DFT results

When B1 strontia (uniaxially strained by -1.6% along [111]) is calculated with DFT (r2SCAN), the cell parameter a is 5.147 Å, the density is 5.049 g cm⁻³, the average nearest-neighbor distance ⟨dNN⟩ is 2.573 Å, the minimum first-shell distance around O is 2.573 Å, the longest center-to-vertex distance in the O coordination polyhedron is 2.573 Å and the mean lateral strain ε_lat is 0.419 %. In the lab, unstrained SrO (Fm-3m) shows a = 5.14 Å and a density of 5.009 g/cm³ (298 K).
We ran DFT (r2SCAN) on tetragonal Si2CGe [P-4m2] and found that its cell parameter a is 3.454 Å, its c is 5.053 Å, its density is 3.879 g cm⁻³, its average nearest-neighbor distance ⟨dNN⟩ is 2.075 Å, its minimum first-shell distance around Si is 2.000 Å and its longest center-to-vertex distance in the Si coordination polyhedron is 2.000 Å.
We ran DFT (r2SCAN) on tetragonal AuAlS2 [P4_2/m] and found that its cell parameter a is 5.961 Å, its c is 6.024 Å, its density is 4.468 g cm⁻³ and its average nearest-neighbor distance ⟨dNN⟩ is 2.294 Å.
We ran DFT (r2SCAN) on TiSiC2 [P-4m2] (-1% uniaxial strain along [110]) and found that its cell parameter a is 3.185 Å, its c is 4.626 Å, its density is 3.539 g cm⁻³, its average nearest-neighbor distance ⟨dNN⟩ is 1.940 Å, its minimum first-shell distance around Ti is 2.028 Å and its longest center-to-vertex distance in the Ti coordination polyhedron is 2.028 Å.
When rhombohedral molybdenum triboride [R-3m] is calculated with DFT (r2SCAN), the cell parameter a is 5.206 Å, the c is 9.350 Å, the density is 5.829 g cm⁻³ and the average nearest-neighbor distance ⟨dNN⟩ is 1.871 Å.
When orthorhombic Rb4AuBr3 [Cmmm] is calculated with DFT (r2SCAN), the cell parameter a is 9.828 Å, the unit cell dimension b is 13.88 Å, the c is 4.896 Å, the density is 3.872 g cm⁻³ and the average nearest-neighbor distance ⟨dNN⟩ is 3.462 Å.
When trigonal HfZrSnSe6 [P312] is calculated with r2SCAN+D3(BJ), the cell parameter a is 6.576 Å, the c is 6.257 Å, the density is 6.111 g cm⁻³, the average nearest-neighbor distance ⟨dNN⟩ is 2.683 Å, the minimum first-shell distance around Zr is 2.701 Å and the longest center-to-vertex distance in the Zr coordination polyhedron is 2.701 Å.
When monoclinic K2CdBr4 [C2/m] is calculated with hybrid DFT (HSE06), the cell parameter a is 14.39 Å, the unit cell dimension b is 4.271 Å, the c is 8.739 Å, the density is 3.633 g cm⁻³, the average nearest-neighbor distance ⟨dNN⟩ is 2.928 Å and the conventional unit-cell parameter β is 119.7 deg.
We ran DFT (r2SCAN) on trigonal ordered In0.25Ga0.75P [P3m1] and found that its cell parameter a is 3.920 Å, its c is 12.98 Å, its density is 4.307 g cm⁻³, its average nearest-neighbor distance ⟨dNN⟩ is 2.384 Å, its minimum first-shell distance around Ga is 2.355 Å and its longest center-to-vertex distance in the Ga coordination polyhedron is 2.392 Å.
When brookite (titania) (uniaxially strained by -0.8% along [001]) is calculated with DFT (r2SCAN), the cell parameter a is 5.147 Å, the unit cell dimension b is 9.216 Å, the c is 5.410 Å, the density is 4.135 g cm⁻³, the average nearest-neighbor distance ⟨dNN⟩ is 1.879 Å and the minimum first-shell distance around O is 1.858 Å. Experiment gives TiO2 (Pbca) a = 5.138 Å (single crystal, 298 K, single-crystal X-ray diffraction, on the paper's own axes). Experiment gives unstrained TiO2 (brookite, Pbca) a density of 4.17 g/cm³ (theoretical density).
When cubic nickel ditelluride [Pa-3] is calculated with DFT (r2SCAN), the cell parameter a is 6.390 Å, the density is 7.992 g cm⁻³, the average nearest-neighbor distance ⟨dNN⟩ is 2.633 Å and the average nearest-neighbor distance around Ni (CN = 6) is 2.633 Å. When it is measured, a = 6.374 Å (pyrite, synthesized under high pressure). When NiTe2 (melonite, P-3m1) is measured, the density is 7.575 g/cm³ (X-ray density).
We ran DFT (r2SCAN) on fluorite-type PtSn2 and found that its cell parameter a is 6.484 Å, its density is 10.54 g cm⁻³ and its average nearest-neighbor distance ⟨dNN⟩ is 2.808 Å. When it is measured, a = 6.425 Å (fluorite type).
We ran DFT (r2SCAN) on tetragonal HfAl2Mn3 [P4/mmm] and found that its cell parameter a is 3.109 Å, its c is 9.560 Å, its density is 7.139 g cm⁻³, its average nearest-neighbor distance ⟨dNN⟩ is 2.675 Å, its minimum first-shell distance around Hf is 2.864 Å and its longest center-to-vertex distance in the Hf coordination polyhedron is 3.281 Å.
We ran DFT-PBEsol on Te [Pm-3m] (at 3 GPa) and found that its cell parameter a is 3.105 Å, its density is 7.080 g cm⁻³, its average nearest-neighbor distance ⟨dNN⟩ is 3.105 Å, its minimum first-shell distance around Te is 3.105 Å, its longest center-to-vertex distance in the Te coordination polyhedron is 3.105 Å and its volumetric strain is -4.457 %. Experiment gives Te (rhombohedral, P3121) at ambient pressure a density of 6.232 g/cm³.
When orthorhombic ordered BeZnS1.5Te0.5 [Amm2] (at 4 GPa) is calculated with DFT (r2SCAN), the cell parameter a is 3.708 Å, the unit cell dimension b is 7.350 Å, the c is 10.60 Å, the density is 4.282 g cm⁻³, the average nearest-neighbor distance ⟨dNN⟩ is 2.197 Å and the average nearest-neighbor distance at the 4-coordinate Be site is 2.199 Å.
When tetragonal Sr2CaSbBr3 [P4/mmm] is calculated with DFT (r2SCAN), the cell parameter a is 6.392 Å, the c is 6.216 Å, the density is 3.771 g cm⁻³, the average nearest-neighbor distance ⟨dNN⟩ is 3.121 Å and the average nearest-neighbor distance around Br (CN = 4) is 3.167 Å.
When rhombohedral ordered CdSe0.5Te0.5 [R3m] (uniaxially strained by +1% along [0001]) is calculated with DFT (r2SCAN), the cell parameter a is 4.476 Å, the c is 22.22 Å, the density is 5.574 g cm⁻³, the average nearest-neighbor distance ⟨dNN⟩ is 2.709 Å, the minimum first-shell distance around Se is 2.663 Å and the longest center-to-vertex distance in the Se coordination polyhedron is 2.710 Å.
When monoclinic Sc6As3TeSe2 [C2/m] is calculated with DFT (r2SCAN), the cell parameter a is 6.770 Å, the unit cell dimension b is 11.72 Å, the c is 6.841 Å, the density is 5.057 g cm⁻³, the average nearest-neighbor distance ⟨dNN⟩ is 2.700 Å and the conventional unit-cell parameter β is 109.3 deg.
When orthorhombic Nb2Pd [Fmmm] (under biaxial strain of -1% in the (100) plane) is calculated with DFT (r2SCAN), the cell parameter a is 3.647 Å, the unit cell dimension b is 4.256 Å, the c is 12.91 Å, the density is 9.687 g cm⁻³, the average nearest-neighbor distance ⟨dNN⟩ is 2.778 Å and the minimum first-shell distance around Nb is 2.778 Å.
We ran DFT (r2SCAN) on BeHg4Se5 [I-4] (-1% biaxial strain in the (001) plane) and found that its cell parameter a is 9.301 Å, its c is 6.066 Å, its density is 7.633 g cm⁻³, its average nearest-neighbor distance ⟨dNN⟩ is 2.453 Å, its minimum first-shell distance around Hg is 2.657 Å and its longest center-to-vertex distance in the Hg coordination polyhedron is 2.694 Å.
We ran r2SCAN+D3(BJ) on Sb4O2S2TeSe [Cm] (-2% uniaxial strain along [010]) and found that its cell parameter a is 11.55 Å, its unit cell dimension b is 4.019 Å, its c is 10.48 Å, its density is 5.568 g cm⁻³, its average nearest-neighbor distance ⟨dNN⟩ is 2.337 Å and its minimum first-shell distance around S is 2.432 Å.
We ran hybrid DFT (HSE06) on monoclinic MgSnPAs [Cc] and found that its cell parameter a is 8.479 Å, its unit cell dimension b is 8.480 Å, its c is 7.199 Å, its density is 3.936 g cm⁻³, its average nearest-neighbor distance ⟨dNN⟩ is 2.548 Å and its conventional unit-cell parameter β is 125.8 deg.
When cubic strontium difluoride [Fm-3m] (initial structure: fluorite) is calculated with DFT (r2SCAN), the cell parameter a is 5.797 Å, the density is 4.284 g cm⁻³, the average nearest-neighbor distance ⟨dNN⟩ is 2.510 Å and the minimum pair distance r_min around Sr sites is 2.510 Å. When SrF2 (Fm-3m) is measured, a = 5.795 Å (298 K, X-ray diffractometry) and the density is 4.277 g/cm³ (fluorite, from X-ray cell).
We ran hybrid DFT (HSE06) on Cd3ZnS2Te2 [P3m1] (at 6 GPa) and found that its cell parameter a is 4.176 Å, its c is 13.78 Å, its density is 5.763 g cm⁻³ and its average nearest-neighbor distance ⟨dNN⟩ is 2.475 Å.
We ran DFT (r2SCAN) on trigonal BaTiNb2O8 [P-3m1] (uniaxially strained by +3% along [11-20]) and found that its cell parameter a is 5.746 Å, its c is 7.020 Å, its density is 4.036 g cm⁻³, its average nearest-neighbor distance ⟨dNN⟩ is 1.922 Å, its minimum first-shell distance around Ti is 1.939 Å and its longest center-to-vertex distance in the Ti coordination polyhedron is 1.957 Å.
We ran DFT (r2SCAN) on β-trisilicon tetranitride (at 6 GPa) and found that its cell parameter a is 7.546 Å, its c is 2.885 Å, its density is 3.274 g cm⁻³, its average nearest-neighbor distance ⟨dNN⟩ is 1.719 Å, its minimum first-shell distance around N is 1.717 Å and its longest center-to-vertex distance in the N coordination polyhedron is 1.723 Å. As measured, Si3N4 (β, P63/m) at ambient pressure has a = 7.595 Å and a density of 3.19 g/cm³ (x-ray diffraction).
When cubic RhAl3 [Pm-3m] is calculated with DFT (r2SCAN), the cell parameter a is 3.842 Å, the density is 5.383 g cm⁻³ and the average nearest-neighbor distance ⟨dNN⟩ is 2.717 Å.
When orthorhombic barium monoaluminate [Ama2] is calculated with DFT (r2SCAN), the cell parameter a is 8.808 Å, the unit cell dimension b is 9.124 Å, the c is 5.172 Å, the density is 4.079 g cm⁻³ and the average nearest-neighbor distance ⟨dNN⟩ is 1.893 Å. Experimentally, BaAl2O4 (P63) has a density of 3.99 g/cm³.
When tetragonal Ba3MgAg2 [P4/mmm] is calculated with DFT (r2SCAN), the cell parameter a is 4.139 Å, the c is 12.78 Å, the density is 4.945 g cm⁻³, the average nearest-neighbor distance ⟨dNN⟩ is 3.573 Å and the average nearest-neighbor distance around Ba (CN = 13) is 3.808 Å.
We ran r2SCAN+D3(BJ) on triclinic I8BrCl3 [P1] (under biaxial strain of -1.5% in the (100) plane) and found that its cell parameter a is 7.302 Å, its unit cell dimension b is 7.193 Å, its c is 9.443 Å, its density is 4.185 g cm⁻³, its average nearest-neighbor distance ⟨dNN⟩ is 2.660 Å and its minimum first-shell distance around I is 2.404 Å.
When SnGe5C2 [R3m] (+0.75% biaxial strain in the (0001) plane) is calculated with DFT (r2SCAN), the cell parameter a is 3.761 Å, the c is 37.20 Å, the density is 5.531 g cm⁻³, the average nearest-neighbor distance ⟨dNN⟩ is 2.138 Å, the minimum first-shell distance around C is 1.526 Å and the longest center-to-vertex distance in the C coordination polyhedron is 1.526 Å.
When orthorhombic Rb4Li2BiSb [Amm2] (uniaxially strained by -1.5% along [001]) is calculated with hybrid DFT (HSE06), the cell parameter a is 6.623 Å, the unit cell dimension b is 11.19 Å, the c is 8.721 Å, the density is 3.529 g cm⁻³, the average nearest-neighbor distance ⟨dNN⟩ is 3.222 Å and the minimum first-shell distance around Sb is 2.673 Å.